crystal, symmetry, system, method, remark, result, experiment
orthorhombic Ti3Ga, "Pmmn, No. 59", "(100) surface plane, 6.9 Å thick layer", WC, -, vacuum work function 3.88 eV, -
monoclinic N5S5Cl, "C2/c, No. 15", "As_N (site 1 of 3), 1 in every 20 substituted", HSE06+D3(BJ), -, calculated largest energy gap near the Fermi level 2.050 eV; calculated highest occupied to lowest unoccupied eigenvalue gap 2.050 eV, -
orthorhombic Ca2Pt3ZnSi4, "C222, No. 21", "Ga_Si (site 1 of 3), 1 in every 12 substituted", DFT-r2SCAN, -, mean density of states in a window of roughly ±0.4 eV centred on E_F 0.375 states/eV per atom, -
cubic yttrium hexaboride (YB6), "Pm-3m, No. 221", "Na_Y, 1 in every 8 substituted", DFT-r2SCAN, doubtful, substitutional energy 1.21 eV, -
CaC2-type barium peroxide, -, "(100) surface plane, 9.4 Å thick layer", DFT-r2SCAN, -, ionization energy 3.41 eV, -
Zr2VSe6, -, "Br_Se in a sheet, 1 in every 24 substituted", PET-OMat-S (machine-learned potential), -, substitutional energy -0.82 eV, -
CrAg8, I4/mmm, "(001) surface, 6.1 Å film", DFT-PBEsol, doubtful, mean density of states in a window of roughly ±0.2 eV centred on E_F 0.402 states/eV per atom, -
monoclinic lutetium pyrogermanate (Lu2Ge2O7), "C2/m, No. 12", -, mBEEF, -, average volume per atom 13.7 Å^3/atom, Lu2Ge2O7 (P41212): volume = 12.43 Å³/atom (diffraction)
tetragonal PdPb2, "I4/mcm, No. 140", -, DFT-r2SCAN, -, mean density of states in a window of roughly ±0.2 eV centred on E_F 0.482 states/eV per atom, -
tetragonal Ga4Fe4N, "I4/mmm, No. 139", -, SevenNet-0 (machine-learned potential), -, average volume per atom 12.4 Å^3/atom, -
LaRhSb2, C2/m, "neutral Sb interstitial, 32-atom cell, from the pure elements", r2SCAN+SOC, doubtful: it includes the strain energy of another functional's geometry, formation enthalpy 1.82 eV, -
ZnCrAlS4, Imma, -, DFT-HSE06, -, calculated largest energy gap near the Fermi level 2.247 eV; calculated highest occupied to lowest unoccupied eigenvalue gap 2.247 eV; maximum atom-resolved spin moment 2.952 μB, -